Computed values

Hf4Se3S5 in No. 8, sheet, 1 layer by HSE06@PBE → calculated band gap Eg 1.6 eV
Zn2SiO4 in No. 55, (010) facet, 14.0 Å film by DFT-PBEsol → calculated band gap Eg 2.0 eV; vs experiment: bulk Zn2SiO4 (willemite, R-3): band gap 5.4 eV
InGa3S6 in No. 146 by HSE06@PBE → calculated band gap Eg 1.0 eV
SnGeO4 in Pmn21, (100) surface, 7.7 Å film by PBEsol+D3(BJ) → calculated band gap Eg 0.2 eV
SrCuO2 in No. 63 by DFT-PBEsol → calculated band gap Eg 0.0 eV; vs experiment: optical gap 1.42 eV (roughly, for light polarised along the Cu–O chains, at 300 K, by optical absorption and photoreflectance, on a single crystal)
Ti2SiGeN4O2 in No. 1 by revPBE → calculated band gap Eg 2.6 eV
Cu2AsBr in No. 156, (11-20) facet, 3.5 Å film by DFT-PBEsol → calculated band gap Eg 0.0 eV
SnGeTe2 in No. 8, (010) facet, 8.6 Å film by DFT-PBEsol → calculated band gap Eg 0.5 eV
SiO2 in Pna21 by HSE03 → calculated band gap Eg 7.1 eV; vs experiment: SiO2 (phase not stated): band gap 9.0 eV (indirect)
Ti2SiGe in No. 12, (100) facet, 6.5 Å film by WC → calculated band gap Eg 0.0 eV
Pb2SSe in P4/nmm, (100) surface, 8.6 Å film by DFT-HSE06 → calculated band gap Eg 1.6 eV; vs experiment: bulk PbS0.5Se0.5 (alloy, Fm-3m): band gap 0.33 eV (300 K)
tetragonal GeAs, (100) facet, 13.1 Å film by DFT-PBE → calculated band gap Eg 0.0 eV; vs experiment: bulk GeAs (monoclinic layered, C2/m): band gap 0.8 eV (single crystal, 77 K, scanning tunnelling spectroscopy)